Calculated properties

Zn2SnMgO4 (Pmm2, #25) by HSE06 (remark: doubtful: it includes the strain energy of another functional's geometry) -> energy of formation -1.58 eV/atom
Zr3Co4Ge4 (Immm), -1.6% biaxial strain in the (001) plane by r²SCAN -> lowest optical phonon at the zone centre (negative if imaginary) 104.6 cm⁻¹
Pb2Cu2ScCa (P-3m1, #164), (0001)-plane biaxial strain: +1.5% by LDA -> calculated band gap 0.00 eV
Ti3Mo2 (R-3m), +2% biaxial strain in the (0001) plane by HSE06 -> lowest optical phonon at the zone centre (negative if imaginary) 123.7 cm⁻¹
SrO4I2 (Ccce, #68) by vdW-DF-cx (remark: doubtful: it relaxed to a cell whose proportions differ from the given one's by over 8%) -> volume 18.7 Å³/atom
Al5Cu4Ir (P4/m, #83) by PBEsol -> energy of formation -0.36 eV/atom
Al3GaP3N (Pmm2, #25) by r²SCAN -> density 3.080 g/cm³, mean distance to the nearest neighbour 2.214 Å, lattice constant a 3.696 Å, lattice constant b 3.699 Å, lattice constant c 10.16 Å, mean distance from the N site to its 4 nearest neighbours 2.031 Å
B2 NiMn (Pm-3m), +3% uniaxial strain along [111] by MACE-MPA-0 (machine-learned potential) -> lowest optical phonon at the zone centre (negative if imaginary) 195.7 cm⁻¹
L10 PtCo (P4/mmm, #123), uniaxial [110] strain of +2.4%, laterally clamped by MACE-MPA-0 (machine-learned potential) -> lowest optical phonon at the zone centre (negative if imaginary) 132.1 cm⁻¹
ZnAgSr (P4/nmm, #129), at the lattice parameters of SrPtZn by r2SCAN+rVV10 -> density of states within about 0.2 eV of the Fermi level 0.564 states/eV per atom
Al2In2PAs3 (P-4m2, #115), (110)-plane biaxial strain: +1% by r²SCAN (remark: without LO-TO splitting) -> top optical phonon 373 cm-1
ZnCuNiLa (R3m, #160) by PBEsol -> energy of formation -0.28 eV/atom
SbB3N4 (P-4m2, #115) by PET-OMat-S (machine-learned potential) -> lowest optical phonon at the zone centre (negative if imaginary) 65.89 cm⁻¹
RhPdNi2Ge2 (P4mm) by MS1 -> density of states within about 0.2 eV of the Fermi level 0.377 states/eV per atom
zinc selenide (ZnSe) (P6_3/mmc, #194) by PET-OMAD-S (machine-learned potential) -> volume 18.5 Å³/atom; vs experimental value: ZnSe (F-43m): volume = 22.76 Å³/atom (diffraction)
Al3NbO7 (Cmcm) by SevenNet-l3i5 (machine-learned potential) -> shear modulus (Hill average) 48.52 GPa, Young's modulus (Hill average) 123.4 GPa, Poisson's ratio (Hill average) 0.272, longitudinal speed of sound in a polycrystal 6.782 km/s, transverse speed of sound in a polycrystal 3.798 km/s, elastic Debye temperature 537.6 K